Computed values

Crystal	Space group	System	Functional	Remark	Result	experiment
ZrPtS4	P2/m	-	PBE+D3(BJ)	-	mean distance from the Zr site to its 6 nearest neighbours 2.552 Å	-
monoclinic PtCoGeSi	Pm, #6	+1.5% biaxial strain in the (001) plane, other dimensions held	DFT-PBE	-	mean distance to the nearest neighbour 2.402 Å; shortest distance from Ge to its first shell of neighbours 2.404 Å; longest distance from Ge to its first shell of neighbours 2.899 Å	-
hexagonal NbBiC2	P63mc, #186	at 0.5 GPa	HSE06+D3(BJ)-ATM	-	computed band gap 0.62 eV	-
orthorhombic Ni2SiGe	Pmc21, #26	-0.75% uniaxial strain along [010]	DFT-PBE	-	longest distance from Ge to its first shell of neighbours 2.451 Å; mean transverse strain 0.179 %	-
orthorhombic WTiAs2	Imm2, #44	-0.5% biaxial strain in the (010) plane	DFT-PBEsol	-	energy relative to the unstrained cell 0.693 meV/atom; mean in-plane stress, positive in tension -1.280 GPa	-
tetragonal PtZrPb3O7	I4mm, #107	-	SevenNet-0 (machine-learned potential)	-	formation energy -1.46 eV per atom	-
hexagonal CrN	P63/mmc, #194	on the lattice of WN	DFT-PBEsol	-	density of states within about 0.2 eV of the Fermi level 0.968 states/eV per atom; mean Fermi velocity 2.843 10⁵ m/s; spin polarisation near the Fermi level 15.87 %; largest spin moment on one atom 0.519 μB	unstrained CrN (phase not stated): ordered moment 2.4 μB (for Cr, 77 K)
tetragonal GdNaO2	I41/amd, #141	-	r2SCAN0	-	largest spin moment on one atom 6.911 μB	-
tetragonal Ag2Na2SeTe	P4mm, #99	-	HSE06@PBE	-	computed smallest direct gap 0.948 eV	-
tetragonal Al4P3As	I-42m, #121	+0.5% biaxial strain in the (001) plane	DFT-PBEsol	-	strain normal to the (001) plane -0.520 %	-
monoclinic TiNb3Ta2C6	Pm, #6	-3.6% uniaxial strain along [010]	PET-OMat-S (machine-learned potential)	-	volume 11.0 Å³ per atom	-
monoclinic TiZrZn2O6	C2/m, #12	+2% biaxial strain in the (001) plane, other dimensions held	DFT-PBEsol	-	computed smallest direct gap 2.594 eV	-
B2 AlRu	-	at 2.5 GPa	DFT (LDA)	-	volume 12.8 Å³ per atom	AlRu (Pm-3m) at ambient pressure: volume 13.39 Å³/atom (diffraction)
tetragonal NiMnInAl	P4/mmm, #123	+3% biaxial strain in the (001) plane, other dimensions held	DFT-PBEsol	-	net magnetic moment 0.68 μB per atom	-
cubic BiLi3	Fm-3m, #225	on the lattice of Li3Zn	DFT-PBE	-	lowest optical phonon at the zone centre (negative if imaginary) 211.1 cm⁻¹	-
tetragonal BiOBr	P4/nmm, #129	-0.75% uniaxial strain along [100]	r2SCAN+D3(BJ)	-	computed band gap 2.56 eV	unstrained BiOBr (P4/nmm): band gap 2.75 eV (indirect)
trigonal BSbO4	P3121, #152	-	SevenNet-0 (machine-learned potential)	-	elastic constant C44 27.48 GPa; Poisson's ratio (Hill average) 0.240; longitudinal speed of sound in a polycrystal 4.106 km/s; transverse speed of sound in a polycrystal 2.401 km/s; elastic Debye temperature 344.2 K	-
ZnTe	F-43m	-	DFT-r2SCAN	-	static dielectric constant 10.5	static permittivity 10.1 (zincblende, single crystal)
monoclinic SiGe	Pm, #6	-	PET-OMat-S (machine-learned potential)	-	shear modulus (Hill average) 52.16 GPa; Young's modulus (Hill average) 126.2 GPa; Poisson's ratio (Hill average) 0.210; Vickers hardness (empirical estimate) 7.877 GPa; longitudinal speed of sound in a polycrystal 6.107 km/s; transverse speed of sound in a polycrystal 3.701 km/s	-
rhombohedral AlGaSc2N4	R3m, #160	at 3 GPa	DFT-PBE	-	change in volume -1.383 %	-
monoclinic V3IrO8	C2/m, #12	-	BLYP	-	net magnetic moment 0.15 μB per atom	-
ScBiSb2S6	-	sheet	DFT-r2SCAN	-	mean distance to the nearest neighbour 2.563 Å; height between the outermost atoms 6.428 Å; lattice constant a 3.846 Å; lattice constant b 7.044 Å; mean distance from the S site to its first shell of neighbours 2.788 Å	-
HfSnSe2Te2	Pm	-2.4% biaxial strain in the (100) plane	r2SCAN+D3(BJ)	-	volume 28.6 Å³ per atom	-
cubic InNaCs2Cl6	Fm-3m, #225	-	DFT-r2SCAN	-	computed band gap 3.75 eV	optical gap 4.9 eV (powder, UV-vis absorption)
orthorhombic GaInSc2N4	Pmm2, #25	-	DFT-PBEsol	-	computed band gap 1.55 eV	-
orthorhombic AlP2N3	Fmm2, #42	-	optB88-vdW	-	density of states within about 0.2 eV of the Fermi level 0.161 states/eV per atom	-
LiAgTe	P4/nmm	-	DFT-PBEsol	-	density 6.662 g/cm³; mean distance to the nearest neighbour 2.832 Å; lattice constant a 4.208 Å; lattice constant c 6.824 Å; mean distance from the Te site to its 9 nearest neighbours 2.893 Å	-
rhombohedral MnHgSSe	R3m, #160	-	PET-OMat-S (machine-learned potential)	-	elastic constant C44 1.24 GPa; Poisson's ratio (Hill average) 0.308	-
vacancy-ordered double perovskite SnCs2Br6	Fm-3m, #225	-	DFT-PBEsol	doubtful	mean electronic relative permittivity 3.640; long-wavelength refractive index (mean over directions) 1.908	-
monoclinic Li2As3	C2/m, #12	-	PBE+D3(BJ)	-	mean distance from the As site to its 2 nearest neighbours 2.436 Å	-
tetragonal SiPb	I-4m2, #119	-	DFT-r2SCAN	-	density of states within about 0.2 eV of the Fermi level 0.440 states/eV per atom; mean Fermi velocity 12.18 10⁵ m/s	-
WC-type VN	-	-	LDA (VWN)	doubtful: it includes the strain energy of another functional's geometry	energy relative to the rocksalt structure -208.4 meV/atom	-